crystal & symmetry & expt. & method & remark & result \\
\hline
sillenite-type TiBi12O20 & - & a = 10.176 Å (γ, bcc sillenite) & RPBE & - & a-axis lattice constant 10.530 Å \\
YCd4O10B3 & Cm & - & r2SCAN0 & - & a-axis lattice constant 7.881 Å; b lattice parameter 15.655 Å; cell length c 3.472 Å; unit-cell angle β 100.04 ° \\
AlZrNi2 & Fm-3m & a = 6.123 Å (Cu2MnAl type) & GGA-PBE & - & a-axis lattice constant 6.129 Å \\
In2SrAs2 & P6_3/mmc & a = 4.222, c = 18.11 Å (hexagonal EuIn2P2 type, single crystal, 200 K, single-crystal X-ray diffraction) & B3LYP & - & a-axis lattice constant 4.330 Å; cell length c 18.444 Å \\
vysotskite (PdS) & P42/m & a = 6.441, c = 6.619 Å (295 K, powder X-ray diffraction) & GGA-PBEsol & - & a-axis lattice constant 6.404 Å; cell length c 6.581 Å \\
SnNbNi2 & Fm-3m & a = 6.162 Å (AlCu2Mn type, powder) & r²SCAN & - & a-axis lattice constant 6.149 Å \\
Fe2P-type Pt2Ge & P-62m & a = 6.67, c = 3.52 Å (C22) & vdW-DF2 & - & a-axis lattice constant 7.084 Å; cell length c 3.730 Å \\
gamma-silicon nitride & - & a = 7.734 Å (γ (cubic spinel), synchrotron radiation) & GGA-PBEsol & - & a-axis lattice constant 7.744 Å \\
β-Ge3N4 & P63/m & a = 8.028, c = 3.077 Å (β) & PBE0 & - & a-axis lattice constant 8.034 Å; cell length c 3.078 Å \\
CdI2-type titanium dichloride & P-3m1 & a = 3.56, c = 5.88 Å (CdI2 type (C6)) & optB88-vdW & - & a-axis lattice constant 3.420 Å; cell length c 6.076 Å \\
C40 niobium disilicide & P6_222 & a = 4.79, c = 6.583 Å (hexagonal, powder, X-ray diffraction) & rev-vdW-DF2 & - & a-axis lattice constant 4.806 Å; cell length c 6.607 Å \\
cubic perovskite potassium niobate & - & a = 4.007 Å (cubic perovskite) & BEEF-vdW & - & a-axis lattice constant 4.040 Å \\
Heusler SnVFe2 & - & a = 5.959 Å (diffraction) & B3LYP & - & a-axis lattice constant 6.155 Å \\
iodine monochloride & P2_1/c & - & r²SCAN & - & a-axis lattice constant 12.490 Å; b lattice parameter 4.439 Å; cell length c 11.850 Å; unit-cell angle β 114.63 ° \\
ErVO4 & I41/amd & a = 7.1, c = 6.28 Å (powder XRD) & optB88-vdW & - & a-axis lattice constant 7.095 Å; cell length c 6.269 Å \\
niobium pentafluoride & C2/m & a = 9.627, b = 14.456, c = 5.128 Å (293 K, powder XRD, on the paper's own axes) & HSE06 & it relaxed far from the starting structure & a-axis lattice constant 10.394 Å; b lattice parameter 15.369 Å; cell length c 5.746 Å; unit-cell angle β 93.76 ° \\